DFT results

formula & space group & system & functional & V/N [Å³ per atom] & measured \\
\hline
Li₁₄P₂N₆O₃ & #147 & biaxially strained by -1.2% in the (0001) plane & r2SCAN meta-GGA & 9 & - \\
MgPb₃Sn₂S₆ & #156 & biaxially strained by -1% in the (0001) plane & DFT (PBEsol) & 23 & - \\
Ba₅Mg & #12 & - & PET-OMat-S (machine-learned potential) & 57 & - \\
Ba₂LaTaO₆ & #14 & - & r2SCAN meta-GGA & 16 & - \\
Cs₂TiF₂I₄ & #12 & - & PET-MAD-S 1.6 (machine-learned potential) & 39 & - \\
ordered SnS₀.₆Se₁.₂Te₀.₂ & #156 & - & rev-vdW-DF2 & 26 & - \\
Sr₉Cd₄Bi₉ & #55 & biaxially strained by +1% in the (010) plane & DFT (PBEsol) & 34 & - \\
TiNb₃S₈ & #164 & biaxially strained by -2% in the (0001) plane & r2SCAN+D3(BJ) & 19 & - \\
MgCd3Zn2Se6 & P3m1 & - & DFT (PBEsol) & 26 & - \\
Cd₅Hg₂S₆Se & #160 & - & PET-OMat-S+D3(BJ) (machine-learned potential) & 26 & - \\
Pd₇Ge & #225 & - & DFT (PBEsol) & 15 & - \\
ZrTa₃ & #225 & - & DFT (PBEsol) & 19 & - \\
MgPtGa & #187 & - & r2SCAN meta-GGA & 16 & - \\
NbO2 & I41/amd & - & DFT-LDA & 12 & NbO2 (I41/a): volume = 11.71 Å³/atom (diffraction) \\
C₂H₆N₄Se₂ & #14 & - & r2SCAN+D3(BJ) & 11 & - \\
Zn₂InSb₂ & #139 & - & DFT (PBEsol) & 24 & - \\